{"formula": "Hf2ScRbO6", "sg": "Amm2, orthorhombic", "case": "at 2.5 GPa", "xc": "r2SCAN meta-GGA", "theoretical VBM–CBM gap [eV]": 3.93}
{"formula": "Ag2Na2Cl3Br", "sg": "Pmm2", "case": "+1.6% biaxial strain in the (001) plane", "xc": "DFT (PBE)", "a [angstrom]": 4.131, "lattice parameter b [angstrom]": 5.882, "length of lattice vector c [angstrom]": 7.867, "density [g/cm^3]": 3.892, "mean nearest-neighbor separation [angstrom]": 2.809, "minimum first-shell distance around Na [angstrom]": 2.784}
{"formula": "ZrHf2S6", "sg": "P-3m1, trigonal", "case": "-2.25% biaxial strain in the (0001) plane, other dimensions held", "xc": "PBE+D3(BJ)", "theoretical VBM–CBM gap [eV]": 0.56}
{"formula": "RhRu3", "sg": "P-6m2, hexagonal", "case": "on the lattice of Ru3Co", "xc": "DFT (PBEsol)", "⟨ρλ⟩ (orientational average) [10⁻¹⁶ Ω m²]": 5.027}
{"formula": "Al5GaPSb4As", "sg": "Pm, monoclinic", "case": "+1.5% biaxial strain in the (100) plane", "xc": "DFT (PBE)", "m_e* [mₑ]": 0.09}
{"formula": "CdI2-type FeBr2", "case": "-0.5% uniaxial strain along [11-20]", "xc": "DFT-LDA", "electronic DOS in a window of about ±0.2 eV centered on the Fermi energy [states/eV per atom]": 0.846, "avg. Fermi velocity v_F [10⁵ m/s]": 1.254, "spin polarisation of the electronic states near the Fermi level [%]": -99.97, "largest atomic spin magnetic moment [μ_B]": 3.471, "strain-induced change in total energy [meV atom⁻¹]": 0.084, "longitudinal stress in uniaxial tension (+) or compression (−) [GPa]": -0.342, "expt.": "unstrained FeBr2 (P-3m1): ordered moment 3.9 μB (for Fe)"}
{"formula": "ZnGeN2", "sg": "P3m1, trigonal", "case": "+1.5% biaxial strain in the (0001) plane", "xc": "HSE06 hybrid DFT", "theoretical VBM–CBM gap [eV]": 0.37, "expt.": "unstrained ZnGeN2 (Pna21): band gap 3.42 eV (powder)"}
{"formula": "ZrNbS2Te2", "case": "2D sheet, -1.2% biaxial strain in its plane", "xc": "DFT-LDA", "electronic DOS in a window of about ±0.2 eV centered on the Fermi energy [states/eV per atom]": 0.598}